{"formula": "MnFe3(11-20) surface", "sg": "#166", "case": "7.2 Å film", "xc": "GGA-PBEsol", "remark": "doubtful", "work function [eV]": 4.47}
{"formula": "BiPd", "sg": "P63/mmc", "xc": "PET-OMAD-S (machine-learned potential)", "volume [Å³ per atom]": 22.1, "observed": "volume = 22.04 Å³/atom (diffraction)"}
{"formula": "sanmartinite (ZnWO4)", "case": "(001) surface, 9.9 Å film", "xc": "LDA", "theoretical band gap [eV]": 2.81}
{"formula": "ordered Ba0.5Sr0.5HfO3(100) surface", "sg": "#121", "case": "5.8 Å film", "xc": "GGA-PBEsol", "electron affinity [eV]": 1.49}
{"formula": "In4Ga4As4BiSb3", "sg": "R3m", "xc": "PET-OMat-S (machine-learned potential)", "volume [Å³ per atom]": 30.2}
{"formula": "SbAsI6", "sg": "R3", "xc": "LDA", "theoretical smallest direct gap [eV]": 1.901}
{"formula": "PtGe2(010) surface", "sg": "#58", "case": "15.7 Å film", "xc": "GGA-PBEsol", "work function [eV]": 4.60}
{"formula": "ordered ZnGe0.5Si0.5N2", "sg": "#4", "xc": "GLLB-SC", "theoretical band gap [eV]": 4.24}
{"formula": "ordered TiSi0.5Ge1.5", "sg": "#13", "xc": "BLYP", "density of states within about 0.4 eV of the Fermi level [states/eV per atom]": 0.433}
{"formula": "PbCdTe2", "sg": "#166", "case": "neutral Pb-on-Cd antisite defect, 28-atom cell", "xc": "GGA-PBEsol", "mean outward shift of the defect site's first shell of neighbours [Å]": 0.135, "largest shift of a host atom [Å]": 0.145}
{"formula": "B1 ScS", "xc": "PET-OMAD-S (machine-learned potential)", "formation energy [eV per atom]": -2.03, "observed": "formation enthalpy = -413 kJ/mol, or -2.14 eV/atom (NaCl type, 298 K)"}
{"formula": "Pt6Li3Pd", "sg": "Pm", "xc": "LDA", "density of states within about 0.4 eV of the Fermi level [states/eV per atom]": 0.700}
{"formula": "anti-Th3P4-type La4Sb3", "case": "neutral Sb vacancy defect, 28-atom cell, La-rich", "xc": "MACE-MPA-0 (machine-learned potential)", "formation energy [eV]": 0.84}
{"formula": "D019 YAl3", "xc": "GGA-PBE", "formation energy [eV per atom]": -0.45, "observed": "formation enthalpy = -185.6 kJ/mol (Calvet calorimetry)"}
{"formula": "In3GaSb4", "sg": "R3m", "case": "neutral In-on-Sb antisite (site 4 of 4), 32-atom cell, from the pure elements", "xc": "GGA-PBEsol", "formation energy [eV]": 1.20}
{"formula": "ZrTi2N3", "sg": "I4/mmm", "xc": "GGA-PBE", "density of states within about 0.2 eV of the Fermi level [states/eV per atom]": 0.380}
{"formula": "Ti3NbCN3", "sg": "#160", "xc": "PET-OMat-S (machine-learned potential)", "elastic constant C44 [GPa]": 164.4, "Poisson's ratio (Hill average)": 0.261}
{"formula": "Al6AsP2Sb3", "sg": "P31m", "xc": "HSE06@PBE", "theoretical band gap [eV]": 0.92}
{"formula": "rock-salt CdS", "case": "In substituting for Cd, 1 in 16", "xc": "PBE+D3", "remark": "doubtful: it includes the strain energy of another functional's geometry", "substitution energy [eV]": -0.29}
{"formula": "stannite Cu2CdGeSe4", "xc": "r²SCAN", "lattice constant a [Å]": 5.777, "lattice constant c [Å]": 11.09, "observed": "a = 5.75 Å"}
{"formula": "MoN(11-20) surface", "sg": "#194", "case": "7.1 Å film", "xc": "GGA-PBEsol", "mean distance to the nearest neighbour [Å]": 2.087, "distance between the film's outermost nuclei [Å]": 5.549, "shortest distance between two atoms [Å]": 2.032}
{"formula": "Zr2CS MAX phase", "case": "neutral C vacancy defect, 32-atom cell, from the pure elements", "xc": "GGA-PBEsol", "formation energy [eV]": 3.05}
{"formula": "CdZnSiO4", "sg": "#24", "xc": "LDA", "remark": "doubtful", "hole mass (harmonic mean over directions) [m_e]": 4.855}
{"formula": "ordered YGa0.75Al0.25N2", "sg": "#6", "xc": "LDA", "formation energy [eV per atom]": -1.30}